formula & space group & system & method & remark & formation energy [eV per atom] & experiment \\
\hline
LuAP & R3c, #161 & - & r²SCAN & doubtful: it includes the strain energy of another functional's geometry & -3.53 & - \\
cristobalite-type germania & P4$_{1}$2$_{1}$2, #92 & - & PBE & doubtful: it includes the strain energy of another functional's geometry & -1.54 & GeO2 (P3121): formation enthalpy -550 kJ/mol (298 K, thermochemical tables) \\
ScSbSe$_{2}$Te & R3m, #160 & - & LDA & doubtful: it includes the strain energy of another functional's geometry & -0.85 & - \\
CaCoNiAs$_{2}$ & I$\bar{4}$m2, #119 & - & PBEsol & - & -0.66 & - \\
ZrTi$_{4}$N$_{5}$ & C2/m, #12 & - & PBEsol & - & -1.89 & - \\
Re$_{3}$Se$_{4}$Cl & P$\bar{1}$, #2 & - & PBE+D3(BJ) & - & -0.45 & - \\
Cd$_{4}$ZnSeS$_{4}$ & Cm, #8 & - & PW91 & - & -0.68 & - \\
NiAs-type chromium monotelluride & P6$_{3}$/mmc, #194 & - & r²SCAN & doubtful: it includes the strain energy of another functional's geometry & -0.32 & - \\
GaSbTe$_{3}$ & R3m, #160 & - & MACE-MPA-0 (machine-learned potential) & doubtful: it includes the strain energy of another functional's geometry & -0.18 & - \\
Al$_{3}$P$_{2}$As & Imm2, #44 & - & r²SCAN & doubtful: it includes the strain energy of another functional's geometry & -0.70 & - \\
TiNbSi4 & F222 & - & PBEsol & - & -0.67 & - \\
GaScAlBN$_{4}$ & Aem2, #39 & - & LDA & doubtful: it includes the strain energy of another functional's geometry & -1.26 & - \\
hexagonal YH3O3 & P63/m & - & PBEsol & - & -2.05 & formation enthalpy -1413 kJ/mol (298 K) \\
Ca$_{3}$CdN$_{2}$I$_{2}$ & Cmm2, #35 & - & PBEsol & - & -0.87 & - \\
rock-salt lutetium monoselenide & - & - & PBEsol & - & -1.67 & - \\
WTe2CrO12 & Pmm2 & - & PBE & doubtful & -1.21 & - \\
bismuth oxyselenide & I4/mmm, #139 & - & PBE+D3(BJ) & doubtful: it includes the strain energy of another functional's geometry & -1.04 & formation enthalpy -437.7 kJ/mol (298 K, temperature dependence of measured decomposition pressure) \\
HfTa$_{2}$O$_{6}$ & P$\bar{3}$m1, #164 & - & r²SCAN & doubtful: it includes the strain energy of another functional's geometry & -2.99 & - \\
GeSiC & P3m1 & - & PBEsol & doubtful: it includes the strain energy of another functional's geometry & 0.44 & - \\
TiCo$_{7}$Al$_{6}$ & P4/mmm, #123 & - & PET-OMat-S (machine-learned potential) & - & -0.58 & - \\
VSn$_{2}$S$_{3}$Se$_{3}$ & Cm, #8 & two-dimensional structure, 1 layer & LDA & doubtful & -0.47 & - \\
BaGe$_{5}$ & Imma, #74 & - & PBEsol & - & -0.26 & - \\
SnGe3O8 & C2 & - & r²SCAN & - & -1.67 & - \\
barium chloride & P$\bar{6}$2m, #189 & - & SevenNet-l3i5 (machine-learned potential) & - & -2.59 & BaCl2 (Pnma): formation enthalpy -858.6 kJ/mol \\